MACE-MPA-0 (machine-learned potential) predicts that TaRuSi (P2_1/m, monoclinic) has an isotropic shear modulus μ (Hill approximation) of 79.79 GPa, an isotropic Young's modulus in the Voigt–Reuss–Hill (VRH) scheme of 212.9 GPa, a VRH Poisson's ratio of 0.334, a longitudinal sound velocity vl (polycrystalline) of 5.257 km/s, a polycrystalline transverse sound velocity of 2.626 km/s and a Debye temperature from elastic constants of 356.9 K. Experimentally, TaRuSi (orthorhombic TiFeSi type, Ima2) has a Debye temperature of 296 K (ceramic, calorimetric, low-temperature specific heat).
DFT-PBEsol gives Sr2FeRuO6 (Fm-3m, cubic) (remark: doubtful) an isotropic shear modulus μ (Hill approximation) of 82.23 GPa, an isotropic Young's modulus in the Voigt–Reuss–Hill (VRH) scheme of 209.4 GPa, an energy relative to the composition-weighted average of SrFeO3 and SrRuO3 in their Pm-3m forms of 1.896 meV per atom, a VRH Poisson's ratio of 0.273, a longitudinal sound velocity vl (polycrystalline) of 6.546 km/s and a polycrystalline transverse sound velocity of 3.656 km/s.
PET-OMat-S (machine-learned potential) gives HfZr2Ru3Co3Al3 (Imm2) an isotropic shear modulus μ (Hill approximation) of 89.26 GPa, an isotropic Young's modulus in the Voigt–Reuss–Hill (VRH) scheme of 229.9 GPa, a maximum phonon frequency at Γ (simulation cell) of 316.3 1/cm, an energy relative to the composition-weighted average of HfRuCoAl and ZrRuCoAl in their F-43m forms of 0.185 meV per atom, a VRH Poisson's ratio of 0.288 and a longitudinal sound velocity vl (polycrystalline) of 5.867 km/s.
PBE0-1/3 predicts that Ba6Au3Sb2As (Immm, orthorhombic) has an isotropic shear modulus μ (Hill approximation) of 21.03 GPa, an isotropic Young's modulus in the Voigt–Reuss–Hill (VRH) scheme of 52.44 GPa, a maximum phonon frequency at Γ (simulation cell) of 113.8 1/cm, an energy relative to the composition-weighted average of Ba2AuSb and Ba2AuAs in their Fm-3m forms of 0.567 meV per atom, a VRH Poisson's ratio of 0.247 and a longitudinal sound velocity vl (polycrystalline) of 2.982 km/s.
PET-OMat-S (machine-learned potential) predicts that HfRuCoAl (Imm2, orthorhombic) has an isotropic shear modulus μ (Hill approximation) of 93.78 GPa, an isotropic Young's modulus in the Voigt–Reuss–Hill (VRH) scheme of 240.8 GPa, a VRH Poisson's ratio of 0.284, a longitudinal sound velocity vl (polycrystalline) of 5.448 km/s, a polycrystalline transverse sound velocity of 2.994 km/s and a Debye temperature from elastic constants of 407.5 K.
PET-OMat-S (machine-learned potential) predicts that CaHgI2 (R-3m, rhombohedral) has an isotropic shear modulus μ (Hill approximation) of 2.46 GPa, an isotropic Young's modulus in the Voigt–Reuss–Hill (VRH) scheme of 6.19 GPa, an elastic stiffness coefficient c11 of 17.02 GPa, an elastic stiffness coefficient c12 of 3.98 GPa, an elastic stiffness coefficient c13 of 0.99 GPa and an elastic stiffness coefficient c33 of 3.66 GPa.
PET-MAD-S 1.6 (machine-learned potential) gives Y3Sn2Ge2 (Cmcm, orthorhombic) an isotropic shear modulus μ (Hill approximation) of 39.21 GPa, an isotropic Young's modulus in the Voigt–Reuss–Hill (VRH) scheme of 97.63 GPa, a maximum phonon frequency at Γ (simulation cell) of 199.7 1/cm, an energy relative to the composition-weighted average of Y3Ge4 and Y3Sn4 in their Cmcm forms of 5.329 meV per atom, a VRH Poisson's ratio of 0.245 and a longitudinal sound velocity vl (polycrystalline) of 4.317 km/s.
DFT-PBEsol gives Ga2Al4P3Sb3 (P-4m2, tetragonal) an isotropic shear modulus μ (Hill approximation) of 36.75 GPa, an isotropic Young's modulus in the Voigt–Reuss–Hill (VRH) scheme of 93.12 GPa, an elastic stiffness coefficient c11 of 124.2 GPa and an elastic stiffness coefficient c12 of 26.65 GPa.
DFT-PBEsol predicts that In4Ga4As3Sb5 (Cm, monoclinic) has an isotropic shear modulus μ (Hill approximation) of 26.54 GPa, an isotropic Young's modulus in the Voigt–Reuss–Hill (VRH) scheme of 67.86 GPa, a VRH Poisson's ratio of 0.279 and a Vickers hardness predicted by an empirical model of 4.007 GPa.
PET-MAD-S 1.6 (machine-learned potential) gives Ba2AuSi (R3m, rhombohedral) an isotropic shear modulus μ (Hill approximation) of 10.79 GPa, an isotropic Young's modulus in the Voigt–Reuss–Hill (VRH) scheme of 26.86 GPa, an elastic stiffness coefficient c11 of 51.01 GPa, an elastic stiffness coefficient c12 of 6.45 GPa, an elastic stiffness coefficient c13 of 3.71 GPa and an elastic stiffness coefficient c33 of 32.44 GPa.
MACE-MPA-0 (machine-learned potential) gives MnNiSe3 (R-3) (remark: not the ground state) an isotropic shear modulus μ (Hill approximation) of 25.92 GPa, an isotropic Young's modulus in the Voigt–Reuss–Hill (VRH) scheme of 64.89 GPa, an elastic stiffness coefficient c11 of 94.64 GPa, an elastic stiffness coefficient c12 of 34.50 GPa, an elastic stiffness coefficient c13 of 25.45 GPa and an elastic stiffness coefficient c33 of 52.25 GPa.
MACE-MPA-0 (machine-learned potential) predicts that CdHg3Mg2O6 (P1) has an isotropic shear modulus μ (Hill approximation) of 23.10 GPa, an isotropic Young's modulus in the Voigt–Reuss–Hill (VRH) scheme of 64.16 GPa, a maximum phonon frequency at Γ (simulation cell) of 504.8 1/cm, an energy relative to the composition-weighted average of Hg2MgO3 and Cd2MgO3 in their Cmc21 forms of 2.043 meV per atom, a VRH Poisson's ratio of 0.389 and a longitudinal sound velocity vl (polycrystalline) of 4.121 km/s.